DFT results

When wurtzite indium arsenide (No. 186) ((0001) in-plane biaxial strain of -3%) is calculated with PET-OMAD-S (machine-learned potential) (remark: without LO-TO splitting), the top zone-centre optical mode is 222 cm-1. Experiment gives InAs (P63mc) a highest zone-centre phonon of 217.2 cm⁻¹ (nanostructure, 78 K, Raman scattering).
When orthorhombic Al2B3GaN6 (No. 38) (under 1 GPa) is calculated with PET-OMAD-S+D3(BJ) (machine-learned potential), the V/N is 10.6 Å³/atom.
We ran SevenNet-0 (machine-learned potential) on WMoN2 (P-3m1) (+2% biaxial strain in the (11-20) plane) and found that its V/N is 10.5 Å³/atom.
We ran DFT (PBEsol) on orthorhombic CuO5Zn4 (No. 44) and found that its V/N is 11.7 Å³/atom.
When RuCuNi (I4mm) is calculated with DFT (PBEsol), the basal-plane resistivity scaling figure of merit (ρ0λ) is 5.237 10⁻¹⁶ Ω m² and the ρ0 × λ (∥ c) is 8.494 10⁻¹⁶ Ω m².
When monoclinic Hf2O8TiV (No. 8) ((100) in-plane biaxial strain of -1%) is calculated with SevenNet-0 (machine-learned potential), the strain-induced change in total energy is 1.822 meV per atom and the mean biaxial stress (tension positive) is -2.191 GPa.
When tetragonal MoO12W3 (No. 107) (+1.6% [001] uniaxial strain) is calculated with MS2 (remark: doubtful), the CBM effective mass is 0.24 m_0.
We ran DFT (PBEsol) on monoclinic InN3SiZn (No. 9) and found that its CBM effective mass is 0.23 m_0.